Task: estimate the rVV10 result for VSnS3Te [P3m1] (remark: doubtful: it relaxed to a cell whose proportions differ from the given one's by over 8%).
Answer: energy of formation -0.5 eV per atom

In experiments on TiNi2Sn (Fm-3m), the formation enthalpy is -187 kJ/mol (298 K, direct reaction calorimetry).
Q: What does PET-OMat-S (machine-learned potential) give for L21 TiNi$_2$Sn?
A: The energy of formation is -0.4 eV per atom.

Task: estimate the optPBE-vdW result for CaPb$_2$SnTe$_4$ [#10].
Answer: energy of formation -0.7 eV per atom

Q: What does MACE-MPA-0+D3(BJ) (machine-learned potential) give for LaSeO3Cl [P21/m]?
A: The energy of formation is -2.2 eV per atom.

Q: What does SevenNet-0 (machine-learned potential) give for Al$_2$B$_2$AsBi$_3$ [#5]?
A: The energy of formation is 0.4 eV per atom.

Task: estimate the RPA@r2SCAN result for TiNi$_4$Cu [#216].
Answer: energy of formation -0.2 eV per atom

Q: What does r2SCAN give for tetragonal Heusler FeRh$_2$Sb?
A: The energy of formation is -0.3 eV per atom.

Q: What does PBEsol give for TaVN2 [P-6]?
A: The energy of formation is -1.3 eV per atom.

Q: What does PET-OMat-S (machine-learned potential) give for K$_2$CaCdSb$_2$ [#115]?
A: The energy of formation is -0.6 eV per atom.

Task: estimate the r2SCAN result for LuTaC$_2$ [#166].
Answer: energy of formation -0.8 eV per atom

Q: What does PBEsol give for RbPbBr$_3$ [#62]?
A: The energy of formation is -1.4 eV per atom.

As measured, AuCu (P4/mmm) has a formation enthalpy of -18 kJ/mol.
Task: estimate the MACE-MPA-0 (machine-learned potential) result for L11 AuCu.
Answer: energy of formation 0.0 eV per atom